Computed values

[Slack's formula on r2SCAN's elastic constants] orthorhombic Be2Ge3O8 [Pmn21]: lattice thermal conductivity at 300 K from the Slack model = 15.7 W/(m·K)
[Slack's formula on r2SCAN's elastic constants] CsRbAl6Ge2Sb4 [Pm]: lattice thermal conductivity at 300 K from the Slack model = 1.6 W/(m·K)
[Slack's formula on r2SCAN's elastic constants] Ga2AlN3 [P3m1]: lattice thermal conductivity at 300 K from the Slack model = 10.9 W/(m·K)
[Slack's formula on r2SCAN's elastic constants] cubic Mg4P6N12Te [I-43m]: lattice thermal conductivity at 300 K from the Slack model = 8.0 W/(m·K)
[Slack's formula on r2SCAN's elastic constants] B2OS2 [Cmc21]: lattice thermal conductivity at 300 K from the Slack model = 42.1 W/(m·K)
[Slack's formula on r2SCAN's elastic constants] triclinic Al2Si2O7 [P-1]: lattice thermal conductivity at 300 K from the Slack model = 19.7 W/(m·K)
[Slack's formula on r2SCAN's elastic constants] monoclinic CsScBr4 [P21/c]: lattice thermal conductivity at 300 K from the Slack model = 0.3 W/(m·K)
[Slack's formula on r2SCAN's elastic constants] cubic AlN [F-43m]: lattice thermal conductivity at 300 K from the Slack model = 120.2 W/(m·K); vs experimental value: AlN (P63mc): thermal conductivity = 285 W/(m K) (295 K)